DFT results

Crystal  Symmetry  Theory  Volume [Å³/atom]  observed
Ni12B5As  Immm  DFT (r2SCAN)  9.2  -
C14 Laves phase ZrFe2  -  DFT (r2SCAN)  15.0  ZrFe2 (Fd-3m): volume 14.83 Å³/atom (diffraction)
C6H4Cl2N2O  C2/c  r2SCAN+rVV10  11.4  volume 12.30 Å³/atom (298 K, diffraction)
K3Ag3As2  R-3m  r2SCAN+rVV10  26.9  volume 27.64 Å³/atom (diffraction)
TbCo4B  P6/mmm  DFT (r2SCAN)  12.3  -
C24H46Cl2P2Pt  P-1  r2SCAN+rVV10  8.3  -
Ni21Zn2B6  Fm-3m  DFT (r2SCAN)  9.6  -
KLi3U2Se6  C2/m  r2SCAN+rVV10  25.5  -
Y2MoC2  P4_2/mnm  DFT (r2SCAN)  16.3  -
K4NiP2S8  P-1  r2SCAN+rVV10  25.0  -
La2Rh8As  Amm2  DFT (r2SCAN)  17.8  -
CaMnTi(PO4)3  Cc  r2SCAN+U  12.8  -
Ti2TaCo3  Imma  DFT (r2SCAN)  13.7  -
YPt9Ga2  P4/mmm  DFT (r2SCAN)  15.7  -
Rb2Ac2USe6  C2/m  r2SCAN+rVV10  37.2  -
Co4NiRh2Pt2  C2/m  DFT (r2SCAN)  12.8  -